Computed values

vdW-DF2 gives a Co dopant on a Mo site (CoMo) in copper molybdate-III (substitution level 1/4) (remark: not the ground state; doubtful: the moment doesn't fit the electron count, so bands are partly filled on this k-mesh) a net spin magnetic moment per cell of 3.688 μ_B and a maximum local spin moment of 1.153 μ_B.
DFT-r2SCAN gives neutral antisite Al on the Cr sublattice (AlCr) in Al7Cr (space group Fm-3m) (in the aluminum-rich limit, using a cell of 32 atoms) (remark: doubtful) a ΔEf of 0.0 eV.
DFT-r2SCAN predicts that AlGa8Pd6 (space group R-3) has a length of lattice vector a of 7.348 Å and a unit-cell parameter c of 15.51 Å.
DFT-PBEsol predicts that a F dopant on an O site (FO) (site 2 of 3) in ordered Hf0.25Ti0.75O2 (space group Immm) (substitution level 1/32) has a ΔE_sub of -0.5 eV.
DFT-PBEsol gives a (110) slab of TaCs2Br2I4 (space group C2/m) (film thickness 19.3 Å) a ⟨dNN⟩ of 2.920 Å, a height difference between the highest and lowest nuclei in the film of 16.22 Å and a minimum atomic pair distance r_min of 2.535 Å.
DFT-r2SCAN predicts that a (11-20) slab of In2AgSr (space group R-3m) (film thickness 7.0 Å) has a calculated band gap of 0.0 eV.
DFT-r2SCAN gives a (11-20) slab of Zn2SrP2 (space group P-3m1) (film thickness 8.1 Å) a calculated band gap of 1.6 eV. In experiments on bulk Zn2SrP2 (P-3m1), the band gap is 1.7 eV (powder, diffuse reflectance).
DFT (LDA) predicts that W4Nb (space group C2/m) has a near-Fermi-level density of states (DOS, window half-width ≈ 0.2 eV) of 0.405 states/eV per atom.
PET-OMat-S (machine-learned potential) predicts that Al3Zn (space group C2/m) has a formation energy from the elements of 0.0 eV atom⁻¹.
DFT-PBEsol gives a Hg dopant on an In site (HgIn) (site 1 of 3) in Al2In5As7 (space group I-4m2) (substitution level 1/10) (remark: doubtful) a net spin magnetic moment per cell of 0.333 μ_B and a maximum local spin moment of 0.048 μ_B.
DFT-PBEsol predicts that a (11-20)-oriented slab of PdRbF6 (film thickness ~8 Å, plane indexed on the ordered lattice, Br replacing the outermost F atoms) has a work function φ of 6.1 eV.
DFT-HSE06 predicts that a neutral As vacancy defect (VAs) in ZnCuY2As2O2 (space group P-4m2) (32-atom supercell, referenced to the pure elements) (remark: doubtful: it includes the strain energy of another functional's geometry) has a ΔEf of 1.3 eV.
MS1 predicts that MoTi4 (space group I4/m) (remark: doubtful: it includes the strain energy of another functional's geometry) has a formation energy from the elements of 0.0 eV atom⁻¹.
BEEF-vdW gives a Lu dopant on a La site (LuLa) (next to 4 Ag and 8 Si) in AgLa2Si3 (space group Fmmm) (substitution level 1/8) (remark: doubtful: it includes the strain energy of another functional's geometry) a ΔE_sub of 0.8 eV.
DFT-r2SCAN predicts that an Al dopant on a Si site (AlSi) in Pt2YSi (space group Pnma) (substitution level 1/8) has a near-Fermi-level density of states (DOS, window half-width ≈ 0.4 eV) of 0.349 states/eV per atom.
DFT-HSE06 predicts that a Cd dopant on an In site (CdIn) (site 4 of 4) in Ga2In4N3As3 (space group P3m1) (substitution level 1/16) has a near-Fermi-level density of states (DOS, window half-width ≈ 0.4 eV) of 0.101 states/eV per atom.
vdW-DF predicts that a Hf dopant on a Zr site (HfZr) (7-fold site) in Zr5Sb4 (space group P6_3/mcm) (Hf doping level: 5%) has a near-Fermi-level density of states (DOS, window half-width ≈ 0.4 eV) of 0.600 states/eV per atom.
DFT-HSE06 gives Pb substituting for Ga in MgIr4Zn2Ga (space group P4/mmm) (1 in 4) (remark: doubtful: it includes the strain energy of another functional's geometry) a ΔE_sub of 2.2 eV.
WC gives a Mn dopant on a Ru site (MnRu) (site 3 of 3) in Al7RhRu6 (space group P4/mmm) (Mn doping level: 16.7%) a near-Fermi-level density of states (DOS, window half-width ≈ 0.4 eV) of 0.673 states/eV per atom, a spin polarization P close to the Fermi level of -11.43 %, a net spin magnetic moment per cell of 2.162 μ_B and a maximum local spin moment of 2.198 μ_B.
r²SCAN+D3(BJ)-ATM predicts that an In dopant on a Sn site (InSn) in SnSr2I6 (space group R-3m) (substitution level 1/4) (remark: doubtful: the moment doesn't fit the electron count, so bands are partly filled on this k-mesh) has a net spin magnetic moment per cell of 0.778 μ_B and a maximum local spin moment of 0.281 μ_B.
MS1 predicts that a neutral Nb vacancy defect (VNb) (16-fold site) in CoNb (space group P6_3/mmc) (36 atoms/cell) has a near-Fermi-level density of states (DOS, window half-width ≈ 0.4 eV) of 1.071 states/eV per atom.
DFT (LDA) predicts that a Fe dopant on a Ni site (FeNi) in AlNi2La5 (space group Fmmm) (substitution level 1/8) (remark: doubtful: it includes the strain energy of another functional's geometry) has a ΔE_sub of 0.9 eV.
r²SCAN+D3(BJ) predicts that a (010) slab of Cu2GeO3 (space group Cc) (film thickness 10.6 Å) has a VBM depth below vacuum of 6.2 eV.
DFT-PBEsol gives a (10-10) slab of Ga4Ag2PdBa (space group R-3m) (film thickness 3.8 Å) a work function φ of 3.9 eV.